When Sn3Si2Ge [Imm2] (biaxially strained by -0.5% in the (001) plane) is calculated with HSE06, the calculated smallest direct gap is 0.935 eV, the energy relative to the unstrained cell is 0.527 meV/atom and the mean in-plane stress, positive in tension is -0.591 GPa.

We ran GGA-PBEsol on HfTiZnGa [I-4m2] and found that its bulk modulus is 125 GPa.

When PbFCl-type barium hydride chloride is calculated with GGA-PBEsol, the volume is 22.2 Å³ per atom. As measured, it has a volume of 23.32 Å³/atom (diffraction).

We ran EAM (force field) on MoPt2 [Immm] (remark: without LO-TO splitting) and found that its highest zone-center phonon is 164 cm⁻¹.